Simulation summary

Measurements on bulk Lu2Si2O7 (C2/m) find an optical gap of 7.15 eV (10 K, exciton peak in synchrotron VUV luminescence excitation). With PBEsol, we obtain for a Lu2Si2O7(010) slab (space group P2_1/c) (t_film = 15.9 Å) a computed Eg^dir of 4.057 eV.
Calculations on the (100) surface of CdAs2 (space group P21/c) (9.6 Å film) with HSE06 yield a computed Eg^dir of 1.198 eV.
Calculations on the (010) surface of Cd5STe4 (space group Cm) (4.5 Å film) with HSE06 yield a computed Eg^dir of 2.802 eV.
With HSE06, we obtain for the (100) surface of RbBaBr3 (space group Pmmn) (7.3 Å film) a computed Eg^dir of 4.866 eV.
Calculations on a Pb4SnSTe4(010) slab (space group Cm) (t_film = 4.6 Å) with r2SCAN yield a computed Eg^dir of 1.385 eV.
With HSE12+SOC, we obtain for an ordered Sc0.75Ga0.25N(010) slab (space group C2/m) (t_film = 4.7 Å) a computed Eg^dir of 1.802 eV.
With HSE06, we obtain for a MgAg2TeSe4(110) slab (space group Imma) (t_film = 5.6 Å) a computed Eg^dir of 1.572 eV.
Calculations on the (100) surface of IrSiTe (space group P21/c) (17.3 Å film) with HSEsol yield a computed Eg^dir of 1.169 eV.